| Crystal | Space group | System | lab value | Theory | Result |
|---|---|---|---|---|---|
| AsSbSeTe2 | - | freestanding sheet | - | PBE | electron affinity (EA) 4.28 eV |
| tetragonal Sr2Cu3O4Br2 | I4/mmm, No. 139 | -0.5% strain applied along the [001] axis | unstrained Sr2Cu3O4Br2 (I4/mmm): volume 18.22 Å³/atom (diffraction) | SevenNet-l3i5 (machine-learned potential) | atomic volume 19.0 A^3/atom |